Computed values

PBE+U gives AgMnOsO4 [P4122] a lattice constant a of 6.553 Å and a lattice constant c of 8.524 Å.
PW91 predicts that trigonal ordered In0.5Ga0.5As [P3m1] has a formation energy of -0.27 eV/atom.
DFT (PBE) predicts that monoclinic TiGeSi [C2/c] (-1% [001] uniaxial strain) has a longest distance from Ti to its first shell of neighbours of 2.878 Å and a mean transverse strain of 0.233 %.
DFT-LDA predicts that orthorhombic Zn3Hg2SeTe4 [Imm2] has a volume of 28.4 Å³/atom.
DFT (r2SCAN) predicts that orthorhombic VWZr2O8 [Cmmm] has a volume of 12.0 Å³/atom.
DFT (PBE) predicts that α-gallium orthophosphate (biaxially strained by +2.4% in the (0001) plane, cell otherwise fixed) has a mean electron effective mass of 0.52 m_e.
PW91 predicts that hexagonal SbBN2 [P-6m2] has a density of states within about 0.2 eV of the Fermi level of 0.465 states/eV per atom and a mean Fermi velocity of 5.636 10⁵ m/s.
GW (G0W0@PBE) gives rhombohedral BaTiO3 [R3m] (-1.5% uniaxial strain along [0001]) a calculated smallest direct gap of 4.551 eV. Measurements on unstrained BaTiO3 (P4mm) find a smallest direct gap of 3.05 eV (298 K, optical absorption).
DFT (PBEsol) predicts that cubic GaAuFe2 [Fm-3m] has a density of states within about 0.2 eV of the Fermi level of 0.946 states/eV per atom, a mean Fermi velocity of 3.124 10⁵ m/s, a spin polarisation near the Fermi level of -56.46 % and a largest spin moment on one atom of 2.283 μB.
DFT (PBE) gives trigonal MoW2O9 [P-3m1] (under biaxial strain of +3.6% in the (0001) plane) a strain normal to the (0001) plane of -4.078 %.
DFT (r2SCAN) gives trigonal SnCuAg2 [P3m1] (at p = 2.5 GPa) a volume of 17.6 Å³/atom.
DFT (PBEsol) predicts that orthorhombic Mo4HfCN4 [Imm2] has a density of states within about 0.2 eV of the Fermi level of 0.510 states/eV per atom.
r²SCAN+rVV10 predicts that Nb3VO8 [P2/m] (remark: doubtful: it includes the strain energy of another functional's geometry) has a formation energy of -2.75 eV/atom.
SevenNet-l3i5 (machine-learned potential) gives ZrTiO4 [P21/m] (-0.75% biaxial strain in the (100) plane) a volume of 11.2 Å³/atom.
hybrid DFT (HSE06) gives glaserite-type Cr2NaK3O8 a calculated smallest direct gap of 4.342 eV.
GW (G0W0@PBE) gives alpha-gallia (+1.5% [1-100] uniaxial strain) a calculated band gap of 4.40 eV. In the lab, unstrained Ga2O3 (α, corundum, R-3c) shows a band gap of 5.1 eV.
DFT (PBE) predicts that monoclinic ordered Ge0.8Si0.2 [C2/m] (biaxially strained by +1.6% in the (100) plane, cell otherwise fixed) has a calculated band gap of 0.00 eV. Measurements on unstrained Ge0.8Si0.2 (diamond, random alloy, Fd-3m) find a band gap of 0.85 eV (300 K).
DFT (PBE) predicts that 1T-palladium ditelluride (under biaxial strain of -1% in the (0001) plane) has a strain normal to the (0001) plane of 1.115 %.
DFT (r2SCAN) predicts that orthorhombic SnIn3Cu2Au2 [Pmm2] has a density of states within about 0.2 eV of the Fermi level of 0.311 states/eV per atom.
HSE06+D3(BJ) predicts that monoclinic ordered Mg0.75Hg0.25Se [Pm] (constrained to the Cd3HgSe4 lattice) has a calculated band gap of 1.99 eV.
DFT (PBEsol) predicts that Sn3N4 [P31c] has a calculated band gap of 0.29 eV. As measured, Sn3N4 (γ, spinel, Fd-3m) has a band gap of 1.55 eV.
PET-OMat-S (machine-learned potential) predicts that tetragonal FeTiBa2O6 [P4/mmm] has a shear modulus (Hill average) of 86.69 GPa, a Young's modulus (Hill average) of 212.4 GPa, an elastic constant C11 of 234.9 GPa, an elastic constant C12 of 83.79 GPa, an elastic constant C13 of 82.71 GPa and an elastic constant C33 of 196.1 GPa.
DFT (r2SCAN) predicts that AlN [Fm-3m] (remark: without LO-TO splitting) has a highest zone-center phonon frequency of 475 cm-1. In experiments on AlN (F-43m), the highest zone-centre phonon is 646 cm⁻¹ (film, infrared spectroscopic ellipsometry).
WC gives orthorhombic NiAuPtFe [Pmmm] (at p = 8 GPa) a calculated band gap of 0.00 eV.
DFT (PBEsol) gives orthorhombic NiCoMn2 [Pmmm] (under biaxial strain of +1% in the (001) plane) a volume of 10.8 Å³/atom.
rev-vdW-DF2 predicts that tetragonal zinc(II) oxide (ZnO) [P4/mmm] (under biaxial strain of -1% in the (001) plane) (remark: doubtful) has a lattice constant c of 3.565 Å and a strain normal to the (001) plane of -0.147 %.
HSE06@PBE predicts that PbBr2 [P42/mnm] (-1% biaxial strain in the (001) plane) has a calculated band gap of 3.19 eV. In the lab, unstrained PbBr2 (Pnma) shows an optical gap of 3.93 eV (8 K, two-photon excitation spectroscopy).
DFT (PBE) gives rhombohedral YGdP2 [R-3m] a net magnetic moment of 1.74 μB/atom.
GFN1-xTB (tight binding) predicts that SnZr2WSe8 [P3m1] (remark: doubtful: it relaxed to a cell whose proportions differ from the given one's by over 8%) has a calculated band gap of 0.00 eV.
DFT (PBE) gives trigonal Mn2Cd2SeTe3 [P3m1] (+0.5% [1-100] uniaxial strain) a density of states within about 0.2 eV of the Fermi level of 0.304 states/eV per atom, a spin polarisation near the Fermi level of -1.41 %, a largest spin moment on one atom of 4.249 μB, an energy relative to the unstrained cell of 0.064 meV/atom and a uniaxial stress, positive in tension of 0.170 GPa.
DFT (PBEsol) predicts that rhombohedral ordered In0.5Al0.5Sb [R3m] has a shear modulus (Hill average) of 24.51 GPa, a Young's modulus (Hill average) of 62.82 GPa, an energy relative to the P3m1 structure of -4.39 meV/atom, a Poisson's ratio (Hill average) of 0.281 and a Vickers hardness (empirical estimate) of 3.702 GPa.
r²SCAN+D3(BJ) predicts that monoclinic Bi2As4SeTe8 [Cm] has a hole mass (harmonic mean over directions) of 0.209 m_e.